Computed values

Within DFT-PBE, CdMgSe4Zn2 in #6 is found to have a V/N of 25.9 A^3/atom.
Within r2SCAN+D3(BJ), AgP2SbSe6 in #5 is found to have a cell parameter a of 6.564 Å, a b-axis lattice constant of 11.50 Å, a lattice parameter c of 7.111 Å, a mass per unit volume of 4.962 g/cm3, a mean NN distance of 2.318 Å and a lattice angle β of the conventional cell of 107.4 degrees.
A (11-20) slab of AlInS3 in #161 (t_film = 6.4 Å) was studied in DFT-PBE, where its VBM depth below vacuum equals 6.14 eV.
The W(Ti) defect in CCrNTi in #160 (14.3% W doping, +2% biaxial strain in the (0001) plane) was studied in DFT-PBEsol (remark: not the ground state), where its mean density of states in a window of roughly ±0.4 eV centred on EF equals 0.573 states/eV per atom, its spin polarization near EF equals 36.40 %, its total spin magnetic moment of the cell equals 12.76 Bohr magnetons and its largest on-site spin moment equals 1.895 Bohr magnetons.
A thin (10-10)-oriented layer of ZrN (zirconium(III) nitride) (thickness ≈ 11 Å, As substituted for the outermost N) was studied in DFT (LDA), where its E_vac − EF equals 5.10 eV.
Al2Ga2InN6Y in #1 was studied in DFT-PBEsol, where its V/N equals 12.5 A^3/atom.
Within DFT-PBEsol, GaIn3N4 in #221 is found to have a V/N of 11.9 A^3/atom.
Within DFT-PBE, a (001) slab of MoSi6W2 in #21 (t_film = 19.8 Å) (remark: doubtful: it includes the strain energy of another functional's geometry) is found to have a surface energy per unit area of 2.02 J m-2.
Within WC, CdCoSb4 in #14 is found to have a V/N of 23.4 A^3/atom.
Au3Cu in #123 (+1.5% biaxial strain in the (001) plane) was studied in DFT-PBE, where its mean density of states in a window of roughly ±0.4 eV centred on EF equals 0.286 states/eV per atom.
A (11-20) slab of ClI2Na3 in #164 (t_film = 4.4 Å) was studied in DFT-HSE06, where its electron affinity equals 2.06 eV.
A (111) slab of bcc elemental iron in #229 (t_film = 4.9 Å) was studied in DFT-PBEsol, where its largest on-site spin moment equals 2.804 Bohr magnetons.
Within rSCAN, a (110) slab of AlAs (aluminium arsenide) (t_film = 10.1 Å) is found to have a calculated band gap Eg of 1.15 eV. As measured, bulk AlAs (F-43m) has a band gap of 2.16 eV.
MoReS8TiW in #25 was studied in r2SCAN+D3(BJ), where its mean density of states in a window of roughly ±0.4 eV centred on EF equals 0.360 states/eV per atom and its mixing enthalpy with respect to Pmm2 TiMo2ReS8 and Pmm2 TiW2ReS8 equals 2.279 meV per atom.
Sc2Ga2SiO8 in C2/m was studied in DFT-PBEsol, where its cell parameter a equals 11.57 Å, its b-axis lattice constant equals 2.948 Å, its lattice parameter c equals 9.727 Å, its mass per unit volume equals 4.633 g/cm3, its mean NN distance equals 1.881 Å and its lattice angle β of the conventional cell equals 123.6 degrees.
A (100) slab of LaAlO3 (lanthanum aluminium oxide) in #140 (t_film = 8.1 Å) was studied in WC, where its electron affinity equals 2.32 eV.
Ge2Rh2Y in #139 was studied in DFT-PBEsol, where its V/N equals 17.1 A^3/atom. In the lab, Ge2Rh2Y (I4/mmm) shows a volume of 17.18 Å³/atom (diffraction).
MgAg2 in Immm was studied in DFT (LDA) (remark: without LO-TO splitting), where its highest Γ-point phonon frequency equals 238 1/cm.
Within MS2, the neutral Ge(Hf) defect in HfGeO4 (hafnium germanate) in #65 (pure-element reservoirs, 24-atom supercell) (remark: doubtful: it includes the strain energy of another functional's geometry) is found to have a ΔEf of 6.15 eV.
Within PET-MAD-S 1.6 (machine-learned potential), a (11-20) slab of Ge2SiSn in #160 (slab thickness 4.2 Å, H-passivated) is found to have an E_surf with the bulk solid and H2 molecules as reference states of 0.345 J m-2.
A (100) slab of LiSc in #129 (t_film = 8.0 Å) was studied in DFT-r2SCAN, where its E_vac − EF equals 2.96 eV.
The Ta(Ti) defect in TiSiO4 (titanium orthosilicate) in #65 (substituted fraction x = 1/4) was studied in LAK (remark: doubtful: it includes the strain energy of another functional's geometry), where its ΔE_sub equals 1.00 eV.
Within DFT-PBEsol, a (100) slab of BiO2TeY in #107 (t_film = 5.8 Å) (remark: doubtful) is found to have an E_vac − EF of 4.37 eV.
Within DFT-PBEsol, the (001) surface of Rh3Te4 in C2/m (5.9 Å film) is found to have an E_vac − EF of 4.84 eV.